DFT results

1. Ca2SiGeO6 (space group Pmc21): evGW@r2SCAN theoretical E<sub>gap</sub> 7.23 eV
2. tetragonal Sc<sub>4</sub>CS<sub>3</sub> (space group I4/mmm, #139): DFT (r2SCAN) theoretical E<sub>gap</sub> 0.00 eV
3. tetragonal CuSiP<sub>2</sub> (space group I-42d, #122): r2SCAN+SOC theoretical E<sub>gap</sub> 0.00 eV
4. kesterite Cu2ZnGeS4 (space group I-4), +1% biaxial strain in the (100) plane: DFT (PBEsol) theoretical E<sub>gap</sub> 0.58 eV [expt.: unstrained Cu2ZnGeS4 (I-4): band gap = 2.25 eV (single crystal, spectroscopic ellipsometry at room temperature)]
5. Ta5Mo (space group Cmmm): WC theoretical E<sub>gap</sub> 0.00 eV
6. rhombohedral InB<sub>4</sub>NAs<sub>4</sub> (space group R3m, #160), (10-10) plane strained biaxially by -2.4%: vdW-DF2 theoretical E<sub>gap</sub> 0.15 eV
7. cubic Na3Sb (space group Fm-3m), +1.5% biaxial strain in the (001) plane: N12-SX theoretical E<sub>gap</sub> 0.86 eV [expt.: Na3Sb (hexagonal, Na3As type, P63/mmc): band gap = 1.1 eV (n-type)]
8. rhombohedral HfTiBS (space group R3m, #160): DFT (LDA) theoretical E<sub>gap</sub> 0.00 eV
9. Rb5H4Cl (space group Immm): DD-PBE0 theoretical E<sub>gap</sub> 5.93 eV
10. orthorhombic AgCu<sub>3</sub> (space group Pmmm, #47): SCAN+rVV10 theoretical E<sub>gap</sub> 0.00 eV
11. rhombohedral Zr<sub>3</sub>C<sub>2</sub> (space group R-3m, #166), same cell size and shape as Ta<sub>3</sub>C<sub>2</sub>: hybrid DFT (HSE06) theoretical E<sub>gap</sub> 0.00 eV
12. In2Ga4PSb5 (space group P3m1), on the lattice of In2Ga4PAs5: hybrid DFT (HSE06) theoretical E<sub>gap</sub> 0.35 eV
13. CrB-type VB (space group Cmcm), -2.4% uniaxial strain along [010]: hybrid DFT (HSE06) theoretical E<sub>gap</sub> 0.00 eV [expt.: unstrained VB (Cmcm): band gap = 0 eV (metallic, no gap)]
14. monoclinic Hf<sub>2</sub>TiZrN<sub>4</sub> (space group P2/m, #10): optB86b-vdW theoretical E<sub>gap</sub> 0.00 eV
15. monoclinic Ag<sub>2</sub>HgGeSe<sub>3</sub>Te (space group Cm, #8): hybrid DFT (HSE06) theoretical E<sub>gap</sub> 0.46 eV
16. RuIr2CuAl4 (space group P4mm): hybrid DFT (HSE06) theoretical E<sub>gap</sub> 0.00 eV
17. monoclinic SrAs<sub>3</sub> (space group C2/m, #12), same cell size and shape as BaAs<sub>3</sub>: DFT (PBEsol) theoretical E<sub>gap</sub> 0.00 eV
18. orthorhombic Mg<sub>3</sub>ZrSc<sub>2</sub>Pd<sub>6</sub> (space group Immm, #71): HISS theoretical E<sub>gap</sub> 0.00 eV
19. In2Sc3N5 (space group C2/m): SOGGA theoretical E<sub>gap</sub> 1.11 eV
20. orthorhombic Zr<sub>2</sub>TiPt<sub>3</sub>GeSi<sub>2</sub> (space group Imm2, #44): GW (G₀W₀@r2SCAN) theoretical E<sub>gap</sub> 1.64 eV
21. hexagonal Ca<sub>3</sub>Al<sub>4</sub>Sn<sub>2</sub> (space group P-62m, #189): hybrid DFT (HSE06) theoretical E<sub>gap</sub> 0.00 eV
22. trigonal MnSeF (space group P3m1, #156), [11-20], [1-100] shear strain component = +0.75%: HSEsol theoretical E<sub>gap</sub> 0.00 eV
23. rhombohedral PtAgCu<sub>3</sub> (space group R3m, #160), same cell size and shape as NiAgCu<sub>3</sub>: hybrid DFT (HSE06) theoretical E<sub>gap</sub> 0.00 eV
24. tetragonal AlSb (space group P4<sub>2</sub>/mnm, #136): hybrid DFT (HSE06) theoretical E<sub>gap</sub> 1.34 eV [expt.: AlSb (F-43m): band gap = 1.68 eV (27 K)]
25. orthorhombic Cs<sub>3</sub>Au<sub>2</sub>Br (space group Immm, #71), 4 GPa: hybrid DFT (HSE06) theoretical E<sub>gap</sub> 2.20 eV
26. 3R-NbS<sub>2</sub> (space group R3m, #160), [11-20], [0001] shear strain component = +3%: GFN1-xTB (tight binding) (remark: doubtful: it relaxed to a cell whose proportions differ from the given one's by over 8%) theoretical E<sub>gap</sub> 0.00 eV [expt.: unstrained NbS2 (2H, P63/mmc): band gap = 0 eV (a metal, no gap)]
27. tetragonal Ba<sub>4</sub>MgAl (space group P4/mmm, #123), same cell size and shape as Ba<sub>4</sub>MgIn: hybrid DFT (HSE06) theoretical E<sub>gap</sub> 0.00 eV
28. orthorhombic Cd<sub>2</sub>HgZnSe<sub>3</sub>S (space group Pmm2, #25), (001) plane strained biaxially by +1.2%: SCAN+rVV10 theoretical E<sub>gap</sub> 0.53 eV
29. tetragonal Au<sub>2</sub>Sn (space group I4/mcm, #140): SCAN theoretical E<sub>gap</sub> 0.00 eV
30. orthorhombic Ga<sub>3</sub>PAsSb (space group C222<sub>1</sub>, #20), same cell size and shape as Al<sub>3</sub>PAsSb: hybrid DFT (HSE06) theoretical E<sub>gap</sub> 1.29 eV
31. tetragonal MnSi<sub>2</sub> (space group I4/mcm, #140): DFT (PBEsol) theoretical E<sub>gap</sub> 0.00 eV
32. monoclinic LuAgSe<sub>2</sub> (space group P2/m, #10): vdW-DF2 theoretical E<sub>gap</sub> 1.50 eV